Computed values

* 6H-silicon carbide in P6₃mc, biaxial ε∥ = -1.2%, (112̄0) plane: Tersoff (force field) atomic volume 10.2 Å^3/atom; vs experiment: unstrained SiC (6-layer polytype, P63mc): volume = 10.36 Å³/atom (diffraction)
* Zr2AlC MAX phase in P63/mmc: PBE N(E) within ~0.2 eV of EF 0.327 states/eV per atom
* InScAl2N4 in Pm: PBEsol atomic volume 12.5 Å^3/atom
* ordered Sn₀.₅Ge₀.₅S₀.₅Se₀.₅ in Pm: rev-vdW-DF2 effective mass of electrons 0.33 m_e
* zirconium trichloride in P6₃/mcm, biaxial ε∥ = -1.2%, (101̄0) plane: PBE+D3(BJ) (remark: doubtful: the average over energy may be far from the value at the Fermi level itself, and can even change the other way) N(E) within ~0.2 eV of EF 0.376 states/eV per atom
* Pt₃CdSe₄, isolated sheet: PBE average nearest-neighbor distance ⟨dNN⟩ 2.486 Å, thickness t measured between outermost atomic centres 1.811 Å, unit-cell parameter a 6.877 Å, mean bond length between the Cd site and its 4 nearest neighbours 2.742 Å
* ordered Ga₀.₂₅Al₀.₇₅N in Pm: PBEsol computed minimum direct energy gap 3.497 eV; vs experiment: Ga0.25Al0.75N (alloy, wurtzite, P63mc): band gap = 5.25 eV (film, 300 K, deep-UV photoluminescence)
* ordered Cd₀.₂₅Hg₀.₂₅Zn₀.₅S in P3m1, biaxial ε∥ = -3%, (0001) plane: Stillinger-Weber (force field) E_strained − E_unstrained 17.38 meV atom⁻¹, average of the two in-plane principal stresses (tension taken as positive) -3.941 GPa
* TaNbN2 in Imm2, -1% biaxial strain in the (100) plane: PBEsol N(E) within ~0.2 eV of EF 0.077 states/eV per atom, E_strained − E_unstrained 5.353 meV atom⁻¹, average of the two in-plane principal stresses (tension taken as positive) -7.936 GPa
* Sc₃Ge₂N₃O₄ in I4̄m2: PBEsol hole effective mass (harmonic mean over directions) 1.085 m_e
* Sn3C in P-3m1: r2SCAN+rVV10 (remark: doubtful: it includes the strain energy of another functional's geometry) E_form 0.76 eV atom⁻¹
* TiTaNbN3 in Imm2, +1% uniaxial strain along [010]: LAK computed VBM–CBM gap 0.00 eV
* L12 Pt₃In in Pm3̄m: PBE mass density 17.51 g/cm³, average nearest-neighbor distance ⟨dNN⟩ 2.863 Å, unit-cell parameter a 4.049 Å, mean bond length between the Pt site and its 12 nearest neighbours 2.863 Å; vs experiment: density = 18.33 g/cm³ (yixunite), a = 3.988 Å (diffraction)
* Al₅GaP₆ in P31m, biaxial ε∥ = -1.6%, (0001) plane: PET-MAD-S 1.6 (machine-learned potential) atomic volume 20.0 Å^3/atom
* MgCu2-type ZrW₂, biaxial ε∥ = -3.6%, (001) plane: PBE (remark: without LO-TO splitting) ω_max(Γ) 276 1/cm
* RuFeS₄ in P2/m, biaxial ε∥ = +1.5%, (010) plane: PBEsol (remark: doubtful) orientationally averaged electronic relative permittivity εr,∞ 20.33, mean long-wavelength refractive index 4.509
* ordered InP₀.₆As₀.₄ in I4̄m2: PET-OMAD-S+D3(BJ) (machine-learned potential) atomic volume 25.7 Å^3/atom
* Si₄GeC₃ in P4̄3m, -3% equibiaxial strain in (001), other strain components zero: PET-MAD-S 1.6 (machine-learned potential) E_strained − E_unstrained 30.08 meV atom⁻¹, average of the two in-plane principal stresses (tension taken as positive) -13.66 GPa
* ordered In₀.₆₂₅Al₀.₃₇₅N in C2/m: r2SCAN minimum first-shell coordination distance d_min of N 2.107 Å, maximum first-shell N–neighbour separation r_max 2.343 Å
* KBiHf2O6 in P4/mmm: PBE computed minimum direct energy gap 2.767 eV
* YSc4InN6 in Cm, -1.5% uniaxial strain along [010]: r2SCAN effective mass of electrons 0.33 m_e
* SnZnHgTe₃ in Imm2: r2SCAN E_form -0.19 eV atom⁻¹
* Zn₃GaPAs₂ in P6̄m2: PBEsol atomic volume 19.6 Å^3/atom
* LaTiO₂Te in P4/mmm: MACE-MPA-0 (machine-learned potential) E_form -1.88 eV atom⁻¹